Computed values

1. Ba₃Mg₂ [P4/mmm, #123]: DFT (r2SCAN) average volume per atom 47.0 Å^3/atom
2. CdZnI₄ [P-4m2, #115]: r2SCAN+D3(BJ) lattice parameter a 4.256 Å, unit-cell edge length c 12.76 Å
3. Ca₂Pd₉Sb₄ [P-3m1, #164]: r2SCAN+SOC (remark: doubtful: it includes the strain energy of another functional's geometry) formation energy from the elements -0.58 eV/atom
4. scheelite CaWO₄, Se dopant on a W site, 10% Se substitution: hybrid DFT (HSE06) lattice parameter a 5.246 Å, unit-cell edge length c 11.43 Å, avg. dopant–NN distance (4 neighbors) 1.645 Å, relative change in volume per atom -0.419 %
5. BaLa2Zn3 [P4/mmm], neutral Zn vacancy (14-fold site), 24-atom cell: WC electronic density of states near the Fermi level (within about 0.4 eV) 0.949 states/eV per atom
6. MgGa₂Se₂Te₂ [P1, #1]: r2SCAN+D4 calculated largest energy gap near the Fermi level 2.060 eV, calculated HOMO-LUMO gap 2.060 eV
7. ZrAuCu (11-20) surface [P-6m2, #187], d_slab = 6.7 Å: r2SCAN+SOC work function φ 4.42 eV
8. KTiS₂ [R3m, #160], neutral S-site vacancy (site 2 of 2), 28-atom supercell, referenced to the pure elements: SevenNet-0 (machine-learned potential) formation energy 2.90 eV
9. RaI2Br2 [P1]: hybrid DFT (HSE06) (remark: doubtful: it includes the strain energy of another functional's geometry) formation energy from the elements -1.37 eV/atom
10. Ga₇BAs₄Sb₄ [Amm2, #38]: DFT (r2SCAN) lattice parameter a 4.092 Å, unit cell dimension b 8.186 Å, unit-cell edge length c 23.21 Å
11. CdHg5S2Se4 [P1]: DFT (PBEsol) formation energy from the elements -0.25 eV/atom
12. Pt₃Cu₂ (110) surface [P4/m, #83], d_slab = 12.9 Å: MACE-MPA-0 (machine-learned potential) surface energy γ 1.92 J/m²
13. Mn₃Fe₂Si₃ [P6₃/mcm, #193], Bi dopant on a Si site, 16.7% Bi substitution: DFT (PBEsol) electronic density of states near the Fermi level (within about 0.4 eV) 0.844 states/eV per atom, spin polarization P close to the Fermi level -20.04 %, net spin magnetic moment per cell 20.44 μB, maximum site-projected spin moment 3.018 μB
14. TiIrP [P-62m], (10-10) surface, 21.5 Å film: DFT (r2SCAN) average nearest-neighbor distance 2.409 Å, geometric slab thickness excluding atomic radii 20.24 Å, shortest interatomic distance 2.309 Å
15. SnPt₂Se₆ [P-31m, #162], 2D sheet, 1 monolayer: DFT (r2SCAN) average electron effective mass 0.59 mₑ
16. PrSF [P4/nmm]: HISS calculated largest energy gap near the Fermi level 2.578 eV, calculated HOMO-LUMO gap 2.578 eV, maximum site-projected spin moment 1.945 μB; vs observed: optical gap 2.6 eV (tetragonal, PbFCl type, diffuse reflectance)
17. Zr₆AuSn₂ [P31m, #157], neutral Au-on-Sn antisite defect, 27-atom supercell, referenced to the pure elements: SCAN+rVV10 (remark: doubtful: it includes the strain energy of another functional's geometry) formation energy 0.74 eV
18. Cu2HfP2 [P-3m1], (10-11) surface, 8.6 Å film: PET-OMAD-S (machine-learned potential) surface energy γ 1.74 J/m²
19. Nb5V [C2/m], (010) surface, 20.4 Å film: HSE12s calculated energy band gap 0.00 eV
20. FeAuSb₄ [P2/m, #10]: SevenNet-l3i5 (machine-learned potential) formation energy from the elements -0.08 eV/atom
21. SrCaNF (11-20) surface [R3m, #160], d_slab = 5.4 Å: r2SCAN+SOC calculated smallest direct gap 0.721 eV
22. Rb₂KOCl (100) surface [Cmcm, #63], d_slab = 8.2 Å: DFT (r2SCAN) surface energy γ 0.34 J/m²
23. TaTe₄I [P-1, #2], P dopant on a Te site (site 3 of 4), 12.5% P substitution: r2SCAN+D3(BJ) lattice parameter a 6.802 Å, unit cell dimension b 8.488 Å, unit-cell edge length c 7.633 Å, avg. dopant–NN distance (4 neighbors) 2.694 Å, relative change in volume per atom -2.749 %
24. Sc₄SbS₂ [P2₁/m, #11], neutral Sb-site vacancy, 28-atom supercell, referenced to the pure elements: hybrid DFT (HSE06) (remark: doubtful: it includes the strain energy of another functional's geometry) formation energy 3.56 eV
25. Cs2MnBr6 [Fm-3m]: DFT (PBEsol) G_VRH 6.34 GPa, polycrystalline Young's modulus (Hill) 16.04 GPa, C11 17.55 GPa, C12 8.23 GPa, C44 7.80 GPa, maximum site-projected spin moment 2.959 μB
26. Cs2LuAgCl6 [Fm-3m], neutral Ag-on-Cs antisite, 40-atom cell: r2SCAN+D3(BJ) calculated largest energy gap near the Fermi level 3.765 eV, calculated HOMO-LUMO gap 3.765 eV
27. SnS (100) surface [P4/nmm, #129], d_slab = 10.4 Å: DFT (LDA) valence band maximum below the vacuum level 4.55 eV; vs observed: SnS (Pnma): ionisation energy 4.71 eV (single crystal, (100) face, XPS valence band edge and secondary electron cutoff)
28. RhPdNiAl [F-43m, #216], Cu dopant on a Ni site, 1-in-8 replacement: DFT (PBEsol) electronic density of states near the Fermi level (within about 0.4 eV) 1.083 states/eV per atom, spin polarization P close to the Fermi level -40.72 %, net spin magnetic moment per cell 5.947 μB, maximum site-projected spin moment 0.597 μB
29. Co2TeO3Cl2 [P21/m]: HISS net magnetic moment μ 0.75 μB per atom
30. Ti₄TaGe₃ [C2/c, #15], Al dopant on a Ge site (next to 2 Ge and 8 Ti), 1-in-12 replacement: DFT (PBEsol) (remark: doubtful: it relaxed to a cell whose proportions differ from the given one's by over 8%) substitution energy E_sub 0.96 eV
31. TiMnSb [P4/nmm], (100) surface, 10.2 Å film: MS-PBEl (remark: doubtful) electronic density of states near the Fermi level (within about 0.2 eV) 0.537 states/eV per atom, spin polarization P close to the Fermi level -1.35 %, maximum site-projected spin moment 2.250 μB
32. AmCl₃ [P6₃/m, #176]: DFT (PBEsol) maximum site-projected spin moment 5.794 μB